Computed values

formula  space group  case  experiment  functional  remark  result
rock-salt DyS (1 1 0)  -  t_film = 3.9 Å  -  PET-OMat-S (machine-learned potential)  not the ground state  surface energy 1.0 J/m²
rhombohedral AlZn2PdY4 (10-10)  R-3m  t_film = 7.2 Å  -  SOGGA  doubtful: it includes the strain energy of another functional's geometry  surface energy 1.4 J/m²
monoclinic Sn3ZrSe8  P2/m  two-dimensional structure, layer number N = 1  -  rVV10  -  enthalpy of formation -0.4 eV atom⁻¹
2H-NbSe2  -  I-for-Se substitution, site fraction 1/16  -  r2SCAN+D3(BJ)  -  energy of substitution -0.2 eV
monoclinic Mo2S2SeTe  C2/m  -  -  HSE06+D3  -  average spacing between adjacent layers 6.687 Å
Na2Cu2ZrS4  C2/m  (010) surface, 7.4 Å film  -  DFT-PBEsol  -  surface energy 0.7 J/m²
trigonal CrMgRbBr6 (11-20)  P312  t_film = 6.6 Å  -  hybrid DFT (HSE06)  -  calculated bandgap 2.3 eV
tetragonal Al4Pt3IrCa2  P-4m2  neutral Al vacancy (site 1 of 3), 30 atoms per supercell  -  DFT (r2SCAN)  -  density of states N(E) averaged over approximately EF ± 0.4 eV 0.356 states/eV per atom
trigonal Hf3S2SeTe3  P31m  -  -  optB88-vdW  -  compression modulus 33 GPa
TiNbMo  P3m1  (11-20) surface, 6.7 Å film  -  r2SCAN+D3(BJ)-ATM+SOC  -  calculated bandgap 0.0 eV
orthorhombic CaHOF (1 0 0)  Pmn2_1  t_film = 5.3 Å  -  DFT (LDA)  -  ionization energy 5.4 eV
orthorhombic Al4ZnNi  Fddd  Fe-for-Al substitution, site fraction 1/16  -  DFT (r2SCAN)  -  density of states N(E) averaged over approximately EF ± 0.4 eV 0.340 states/eV per atom; spin polarisation near the Fermi level -7.64 %; net spin magnetisation per cell 3.022 μB; largest local spin magnetic moment μ_spin 3.109 μB
HfZr2Co3  P-3m1  V substituting for Zr (site 1 of 3), 1 in 12  -  DFT-PBEsol  -  density of states N(E) averaged over approximately EF ± 0.4 eV 0.987 states/eV per atom; spin polarisation near the Fermi level 2.66 %; net spin magnetisation per cell 14.29 μB; largest local spin magnetic moment μ_spin 1.675 μB
tetragonal InHg2AgS4  I-42m  neutral O interstitial, supercell size: 32 atoms, reference: pure elements  -  r2SCAN+D3(BJ)  doubtful: it includes the strain energy of another functional's geometry  formation energy -0.3 eV
monoclinic Ge2Si  P2_1  neutral Si vacancy (site 1 of 2), 24 atoms per supercell  -  hybrid DFT (HSE06)  -  calculated HOMO-LUMO energy gap ΔEHL 0.055 eV
CrCo7  P-6m2  -  -  DFT-PBEsol  doubtful  density of states N(E) averaged over approximately EF ± 0.4 eV 1.068 states/eV per atom; spin polarisation near the Fermi level -24.30 %; largest local spin magnetic moment μ_spin 1.553 μB
tetragonal Ni2PtFe6Mn  P4mm  Co-for-Fe substitution (next to 4 Fe and 8 Ni), 8.33% Co substitution  -  DFT-PBEsol  doubtful  density of states N(E) averaged over approximately EF ± 0.4 eV 1.045 states/eV per atom; spin polarisation near the Fermi level -20.61 %; net spin magnetisation per cell 27.2 μB; largest local spin magnetic moment μ_spin 2.769 μB
orthorhombic SnIn2Pd2RhY3 (0 1 0)  Amm2  t_film = 13.2 Å  -  DFT-PBEsol  -  density of states N(E) averaged over approximately EF ± 0.2 eV 0.700 states/eV per atom
rhombohedral Ni5Ba6O15  R32  Mg-for-Ni substitution (site 3 of 3), site fraction 1/5  -  HLE17  -  net spin magnetisation per cell 0.000 μB; largest local spin magnetic moment μ_spin 0.035 μB
MnAl  P4/mmm  -  a = 2.773, c = 3.608 Å (powder, synchrotron X-ray diffraction)  DFT-PBEsol  -  a 2.729 Å; c 3.423 Å
monoclinic Ni2Co4PtFe2  C2/m  -  -  DFT-PBEsol  -  crystal density 10.90 g/cm3; ⟨dNN⟩ 2.423 Å; a 7.952 Å; unit-cell parameter b 3.576 Å; c 7.452 Å; β angle of the conventional unit cell 108.5 °
SrCo2GeN  Cmcm  -  -  PET-OMat-S (machine-learned potential)  -  cell volume per atom 15 A^3/atom
β-InSe  -  Sc-for-In substitution, site fraction 1/16  -  r2SCAN+rVV10  -  energy of substitution -1.4 eV
triclinic Al4CaSr3O10  P1  -  -  DFT (r2SCAN)  doubtful  harmonic mean of the directional hole effective masses 1.360 mₑ
rhombohedral MoTiC  R3m  -  -  r2SCAN+SOC  -  enthalpy of formation -0.5 eV atom⁻¹
monoclinic Zn2CaCs2S4  C2/m  -  -  PBE0  -  compression modulus 30 GPa
Ru4RhAl5  P4/mmm  (110) surface, 8.4 Å film  -  hybrid DFT (HSE06)  doubtful: it includes the strain energy of another functional's geometry  surface energy 2.5 J/m²
monoclinic W2GeSi3 (0 0 1)  P2_1/m  t_film = 7.9 Å  -  DFT (r2SCAN)  -  electron work function 4.8 eV
Mn5Si3-type Zr5Si3  P63/mcm  Bi substituting for Zr (8-fold site), 1 in 20  -  DFT (r2SCAN)  -  density of states N(E) averaged over approximately EF ± 0.4 eV 0.528 states/eV per atom
orthorhombic Ga2Al2IrCo3  Pmmm  -  -  DFT-PBEsol  -  cell volume per atom 12 A^3/atom
tetragonal Sc3Y2 (1 1 0)  I4/mmm  t_film = 9.5 Å  -  DFT-PBEsol  -  electron work function 2.9 eV
monoclinic CuAl  P2_1/m  -  -  MS-PBEl  -  density of states N(E) averaged over approximately EF ± 0.2 eV 0.251 states/eV per atom; average vF 10.08 10⁵ m/s